Co2ZnSi (cobalt zinc silicide), film with its surfaces parallel to the (110) planes, ~11 Å thick, indexed on the ordered crystal's axes, outermost Co replaced by Ir by DFT (PBEsol) → calculated VBM–CBM gap 0.00 eV
V2ZnN (vanadium zinc nitride) [P6_3/mmc, No. 194] by hybrid DFT (HSE06) → calculated VBM–CBM gap 0.00 eV
Ag4Al3GaS8 [C2] by sX-LDA → calculated VBM–CBM gap 2.68 eV
CaLaAgTe3 (calcium lanthanum silver telluride) [P2_1/m, No. 11], (010) slab, 8.7-Å-thick slab by HSE12s → calculated VBM–CBM gap 1.69 eV
Li4IrO5 (lithium iridium oxide) [I4/m, No. 87], (001) slab, 7.8-Å-thick slab by DFT (PBEsol) → calculated VBM–CBM gap 0.00 eV
Mg-Bi compound Mg5Bi [R32, No. 155], (10-10) slab, 6.4-Å-thick slab by HSE03 → calculated VBM–CBM gap 0.00 eV
LiO (lithium oxide) [C2/m, No. 12] by r2SCANh → calculated VBM–CBM gap 4.32 eV; vs observed: LiO (P63/mmc): optical gap 3.0 eV (powder, 295 K, UV/Vis diffuse reflectance)
ScCuOS(11-20) [R-3m, No. 166], 3.6-Å-thick slab by hybrid DFT (HSE06) → calculated VBM–CBM gap 2.45 eV